Calculated properties

1. antiperovskite tetramanganese nitride, external pressure of 3 GPa: r²SCAN total magnetic moment per atom 2.76 μ_B/atom; vs experiment: Mn4N (Pm-3m) at ambient pressure: saturation moment per atom = 0.192 μB (0 K)
2. orthorhombic indium gallium aluminum arsenide (In2Ga2AlAs5) (Imm2, No. 44): PBEsol bulk modulus 63 GPa
3. CaLa2SnN (P4/mmm): PET-MAD-S 1.6 (machine-learned potential) volume 25.5 Å³/atom
4. trigonal Cd2HgS2Te (P3m1, No. 156): SG4 volume 27.9 Å³/atom
5. scheelite-type barium molybdate, +2.4% uniaxial strain parallel to [100]: r²SCAN volume 16.9 Å³/atom; vs experiment: unstrained BaMoO4 (I41/a): volume = 16.67 Å³/atom (298 K, diffraction)
6. cubic intermetallic Rh7Ga (Fm-3m, No. 225), +1.6% uniaxial strain parallel to [001]: r²SCAN (remark: without LO-TO splitting) highest phonon wavenumber at q = 0 (without LO–TO splitting) 261 cm⁻¹
7. tetragonal intermetallic BaAu4ZnIn (I-4m2, No. 119): HISS volume 21.3 Å³/atom
8. tetragonal Si3C (P-4m2, No. 115), +1.6% (001) biaxial strain: GFN1-xTB (tight binding) volume 16.3 Å³/atom